r²SCAN run on Co1 La2 Sn4 (Amm2, orthorhombic) finished: formation energy = -0.6 eV/atom
r²SCAN run on ordered RbHg0.5Zn0.5F3 (Fm-3m, cubic) finished: volume = 16 Å³/atom
r²SCAN run on Li4UO5 (I4/m), no spin finished: volume = 10 Å³/atom
PBE run on ScTaFe4 (P-3m1) finished: largest atomic moment = 1.85 μB, magnetisation = 0.83 T, size of the spin polarisation at Fermi level = 2 %, lead of parallel spins over the best other order = 17 meV per magnetic atom [expt.: ScTaFe4 (alloy, P63/mmc): ordered moment 0.32 μB (for Fe, 1.5 K, neutron powder diffraction)]
r2SCAN+U run on VTcCl6 (P-1) finished: calculated least direct gap = 1.04 eV
HSE06 run on Na1 Rb1 S1 (P4/nmm, tetragonal) finished: calculated least direct gap = 3.44 eV, density = 2.79 g/cm³, energy above competing phases = -26 meV/atom
r²SCAN run on F6 Mg1 Ti1 (R-3, rhombohedral) finished: formation energy = -3.8 eV/atom
PBE run on Ba2 Ge2 Mg1 (P4/mbm, tetragonal) finished: density = 4.70 g/cm³, energy above competing phases = 173 meV/atom, cohesive energy = 2.95 eV/atom, states at Fermi level = 0.81 per eV per atom
HSE06 run on Bi1 Br1 Cd1 O2 (P21/m, monoclinic) finished: calculated least direct gap = 3.88 eV
HSE06 run on Cl3 F3 Pb1 Th1 (P-6, hexagonal) finished: calculated band gap = 5.0 eV
r2SCAN+U run on Cr3 O8 W1 (Immm, orthorhombic) finished: density = 6.36 g/cm³, states at Fermi level = 0.118 per eV per atom
G0W0 from r2SCAN run on Mg2H(BH4)3 (R32), start: r²SCAN finished: least direct gap by G0W0 from r2SCAN = 10.06 eV, excess of the least direct gap over the band gap by G0W0 from r2SCAN = 0.57 eV
r²SCAN run on Gd4W4Os11 (R-3m) finished: largest atomic moment = 7.10 μB, magnetisation = 0.98 T, size of the spin polarisation at Fermi level = 2 %, lead of parallel spins over the best other order = 0.0 meV per magnetic atom
r²SCAN run on ZrCuSn (Pnma) finished: formation energy = -0.4 eV/atom
PBE run on C1 Ga1 Hf1 Ta1 (P63mc, hexagonal) finished: volume = 15 Å³/atom
r²SCAN run on Ag1 Cu1 Se1 (P212121, orthorhombic) finished: formation energy = -0.1 eV/atom
PBE run on K1 O6 Os2 (C2/m, monoclinic) finished: formation energy = -1.1 eV/atom
r²SCAN run on PbNbS3 (Pc) finished: calculated band gap = 0.0 eV [expt.: PbNbS3 (tetragonal): band gap 0 eV (a metal, no gap)]
r²SCAN run on Ag2 Nb4 O11 (C2/m, monoclinic) finished: volume = 13 Å³/atom [expt.: Ag2 Nb4 O11 (Cc): volume 12.12 Å³/atom (diffraction)]
r2SCAN+rVV10 run on Ag1 As3 Cr1 K4 (P21/m, monoclinic) finished: formation energy = -0.5 eV/atom
r²SCAN run on Cs1 Cu1 Te2 (Pmmm, orthorhombic) finished: volume = 39 Å³/atom
r²SCAN run on Al2 Th3 (P4/mbm, tetragonal) finished: density = 8.86 g/cm³, energy above competing phases = 56 meV/atom, cohesive energy = 5.25 eV/atom, states at Fermi level = 1.41 per eV per atom [expt.: density 8.945 g/cm³ (X-ray density)]
PBE against the same mixture run on Be1 H4 O4 Pb1 (P21, monoclinic), compare: mixture finished: energy in PBE above the mixture of its competing phases = 45 meV per atom
G0W0 from r2SCAN run on Sn1 Te3 Tl4 (I4/mcm, tetragonal), start: r²SCAN finished: least direct gap by G0W0 from r2SCAN = 0.42 eV, excess of the least direct gap over the band gap by G0W0 from r2SCAN = 0.00 eV